compound	symmetry	case	theory	result	measured
rhombohedral Al4HfZrC5	R3m, no. 160	-	DFT (PBE)	unit-cell parameter a 3.341 Å; lattice constant c 41.05 Å; mass per unit volume 5.494 g/cm^3; mean nearest-neighbor separation 2.092 Å; shortest center-to-vertex distance in the C coordination polyhedron 1.949 Å; largest C–ligand distance in the first coordination shell 2.383 Å	-
zinc-blende ZnO	-	-	B3LYP	theoretical Eg (direct) 2.365 eV	band gap = 3.27 eV (zinc blende)
elemental gallium-I	-	-	DFT (PBEsol)	atomic volume 19.0 A^3/atom	volume = 19.59 Å³/atom (diffraction)
rock-salt lanthanum mononitride	-	-	SevenNet-l3i5 (machine-learned potential)	G_VRH 46.07 GPa; isotropic Young's modulus in the Voigt–Reuss–Hill (VRH) scheme 123.3 GPa; elastic stiffness constant C11 162.4 GPa; elastic stiffness constant C12 109.1 GPa; elastic stiffness constant C44 66.43 GPa; Poisson's ratio (Hill) 0.338	-
GeSSe	-	two-dimensional structure	PET-MAD-S 1.6 (machine-learned potential)	formation energy -0.20 eV per atom	-
LaPd2Ge2	I4/mmm	at 6 GPa	DFT (PBE)	unit-cell parameter a 4.326 Å; lattice constant c 10.07 Å; mass per unit volume 8.763 g/cm^3; mean nearest-neighbor separation 2.651 Å; shortest center-to-vertex distance in the La coordination polyhedron 3.298 Å; largest La–ligand distance in the first coordination shell 3.318 Å	LaPd2Ge2 (CeAl2Ga2 type, I4/mmm) at ambient pressure: a = 4.338, c = 10.063 Å
triclinic Rb3Mn2VO6	P-1, no. 2	-	DFT (r2SCAN)	net magnetic moment μ 0.00 μ_B/atom	-
rock-salt LiCl	Fm-3m	at 6 GPa	RPBE	directionally averaged hole effective mass (harmonic mean) 1.209 m_e	-